DFT results

BLYP run on TiS, (11-20) film, about 8 Å thick, with Se for the outermost S (remark: doubtful) finished: electron work function = 3.6 eV
PET-MAD-S 1.6 (machine-learned potential) run on orthorhombic cesium rubidium platinum sulfide (CsRbPt₃S₄) (Fmm2), (110) facet, 8.3 Å thick film finished: surface energy σ = 0.9 J/m2
r2SCAN+D4 run on trigonal HgCdSTe (P3m1), (112̄0) facet, 4.5 Å thick film finished: E_vac − E_CBM = 3.8 eV
PBEsol run on rock-salt ScN (Fm-3m), (001) surface, 13.5 Å film finished: electron work function = 3.6 eV
r2SCAN run on Os (P63/mmc), Ag substituting for Os, under +1.5% of biaxial strain in the (0001) plane, 6.25% Ag finished: DOS near EF (about ±0.4 eV) = 0.706 states/eV per atom
MACE-MPA-0 (machine-learned potential) run on monoclinic Mg₆SbAs₃ (Cm), neutral vacancy on the Mg sublattice (V_Mg) (site 6 of 6), relative to the pure elements, supercell of 30 atoms finished: defect formation enthalpy ΔHf = 1.5 eV
r2SCAN run on tetragonal Mn-Fe-Co compound MnFeCo (I4mm), (100) facet, 7.0 Å thick film finished: net magnetization = 2.7 μ_B/atom
PET-OMat-S (machine-learned potential) run on rhombohedral AlBiO₃ finished: elastic stiffness constant C44 = 57.36 GPa
MACE-MPA-0+D3(BJ) (machine-learned potential) run on Sb4S3Te3 (Cm), sheet, 1 layer finished: ΔEf = -0.1 eV per atom
PBEsol run on NiAs-type rhodium monotelluride, neutral Rh on the Te site (Rh_Te), supercell of 32 atoms finished: mean outward displacement of first-shell atoms from the defect site = -0.064 angstrom, greatest distance moved by any host atom = 0.085 angstrom
LDA run on tetragonal hafnium zirconium nitride (HfZr₂N₃) (I4/mmm), (110) facet, 4.6 Å thick film (remark: doubtful: it includes the strain energy of another functional's geometry) finished: surface energy σ = 2.0 J/m2
r2SCAN run on ThSc3As4 (Pm-3m), neutral As vacancy (next to 4 Sc and 2 Th), 32-atom cell finished: mean outward displacement of first-shell atoms from the defect site = 0.053 angstrom, greatest distance moved by any host atom = 0.129 angstrom
PBEsol run on ScAlN2 (P4/mmm), neutral N vacancy (next to 4 Al and 2 Sc), 64-atom cell finished: mean outward displacement of first-shell atoms from the defect site = 0.075 angstrom, greatest distance moved by any host atom = 0.130 angstrom
PBE+D3 run on perovskite KMgF3 (Pm-3m) finished: V/N = 13 A^3/atom; vs experiment: volume = 12.67 Å³/atom (diffraction)
mBJ run on monoclinic GeSi₂O₆ (C2), neutral vacancy on the O sublattice (V_O) (site 3 of 3), supercell of 36 atoms finished: calculated max. energy gap near EF = 6.388 eV, calculated E_LUMO − E_HOMO = 6.388 eV
SCAN run on 2H-tungsten ditelluride, sheet, 2L finished: ionization energy = 4.7 eV
PBE run on rhombohedral Al₃Ga₂P₄As (R3m), (112̄0) facet, 7.9 Å thick film finished: E_vac − E_CBM = 4.2 eV
PBEsol run on rhombohedral SnGe₃Si₂N₈ (R3m), Al substitutional on Si (Al_Si) (6-fold site), sublattice concentration 1/4 finished: a = 5.845 angstrom, unit-cell edge length c = 14.28 angstrom, average distance from the dopant site to its 6 nearest neighbors = 2.011 angstrom, relative change in volume per atom = 1.133 %
PBE+D3(BJ) run on wurtzite lithium chloride, (101̄0) facet, 10.2 Å thick film finished: ionization energy = 7.7 eV
PBEsol run on orthorhombic SiSn (Imm2), neutral vacancy on the Si sublattice (V_Si) (site 3 of 3), 30-atom cell, Si-rich growth conditions finished: defect formation enthalpy ΔHf = 0.9 eV
PBEsol run on orthorhombic titanium niobium silicide (TiNbSi₄) (Pmma), (100) facet, 3.6 Å thick film finished: electron work function = 4.4 eV
r2SCAN run on triclinic ZnHg₃Se₂Te₂ (P1) finished: calculated E_LUMO − E_HOMO = 0.000 eV
PBE run on monoclinic SnSiO₄ (C2) finished: density = 3.028 g cm⁻³, avg. NN distance rNN = 1.713 angstrom, a = 7.331 angstrom, cell length b = 8.458 angstrom, unit-cell edge length c = 7.608 angstrom, lattice angle β of the conventional cell = 101.4 deg
MACE-MPA-0 (machine-learned potential) run on δ-tungsten mononitride, (112̄0) facet, 8.5 Å thick film finished: surface energy σ = 2.2 J/m2
PBE+D3(BJ) run on AlB2P2As (P3m1) (remark: doubtful: it includes the strain energy of another functional's geometry) finished: ΔEf = -0.1 eV per atom
PBEsol run on trigonal GeSiCSn (P3m1), neutral vacancy on the Sn sublattice (V_Sn), relative to the pure elements, supercell of 36 atoms (remark: doubtful: it includes the strain energy of another functional's geometry) finished: defect formation enthalpy ΔHf = 3.3 eV
rev-vdW-DF2 run on GaAlO3 (R3m), sheet, 1 layer (remark: doubtful) finished: E_vac − E_CBM = 7.1 eV
PBE run on 2H-molybdenum ditelluride (P6₃/mmc), sheet, layer count 1 finished: average electron effective mass = 0.58 m_e
r2SCAN run on hexagonal rhenium iron arsenide (ReFeAs) (P6̄2m) finished: DOS near EF (about ±0.4 eV) = 0.655 states/eV per atom, electron spin polarization in an energy window around EF = -6.58 %, largest atomic spin magnetic moment = 1.304 μB
SevenNet-l3i5 (machine-learned potential) run on orthorhombic Ni₂GeSi (Pmn2₁), (100) facet, 8.5 Å thick film finished: surface energy σ = 1.4 J/m2
PBE run on aluminum nitride (AlN), (11-20) film, approx. thickness 11 Å, Ga instead of the outermost Al finished: calculated lowest direct band-gap energy E_dir = 2.580 eV
PBE+D3(BJ) run on rock-salt calcium telluride, (110) facet, 11.1 Å thick film finished: ionization energy = 4.2 eV